r2SCAN+rVV10 predicts that Sc16O15 in R-3m, no. 166 has a shear modulus μ of 102 GPa and a modulus of elasticity in tension of 258 GPa.
DFT-r2SCAN gives OsBe5 in F-43m, no. 216 a cell volume per atom of 8.8 Å³/atom.
r2SCAN+rVV10 predicts that Cs2CuSc3Se6 in P321 has a theoretical band-gap energy of 1.22 eV.
r2SCAN+rVV10 gives TiF4 in I4/mmm (no spin) a cell volume per atom of 11.8 Å³/atom.
DFT-r2SCAN gives the Y11AgNb3ReO28(01-1) surface in P1, no. 1 a surface energy γ of 0.86 J/m².
DFT-r2SCAN predicts that Cs2Na10Pt14Cu8Zn in C2/m has a cell volume per atom of 19.1 Å³/atom.
r2SCAN+rVV10 gives LiBeB5As in C2/m, no. 12 a shear modulus μ of 120 GPa and a modulus of elasticity in tension of 282 GPa.
DFT-r2SCAN gives Mg29Hf6BiN4 in P2/m a cell volume per atom of 20.6 Å³/atom.
DFT-r2SCAN predicts that Mn10Si9BN20 in I-4, no. 82 has a total magnetic moment per atom of 0.00 Bohr magnetons per atom.
DFT-r2SCAN predicts that the (101) surface of Na2ZnGeTe4 in I-4 has a surface energy γ of 0.24 J/m².
r2SCAN+rVV10 predicts that KSc12Te15 in P-62m has a ⟨γ⟩_Wulff of 0.39 J/m², a surface area fraction of the dominant form on the equilibrium crystal shape of 62 %, a flatness of the equilibrium crystal shape of 3.03, an elongation of the equilibrium morphology of 1, an ECS sphericity of 0.73 and a nanoparticle formation energy (size 5 nm) of -1.285 eV/atom.
DFT-r2SCAN gives Ni3Pt2Ga10 in R-3m, no. 166 a ΔH_f of -0.44 eV/atom.
DFT-PBEsol predicts that SrAgAs in F-43m, no. 216 has a cell volume per atom of 25.1 Å³/atom. Measurements on SrAgAs (P63/mmc) find a volume of 24.55 Å³/atom (diffraction).
DFT-r2SCAN gives the (100) surface of HfTiO4 in I41/amd a surface energy γ of 0.86 J/m².
DFT-r2SCAN predicts that ordered MgTe0.25Se0.75 in R-3m, no. 166 has a cell volume per atom of 21.9 Å³/atom.
DFT-r2SCAN predicts that PtCu in P-6m2, no. 187 has a shear modulus μ of 77 GPa and a modulus of elasticity in tension of 207 GPa.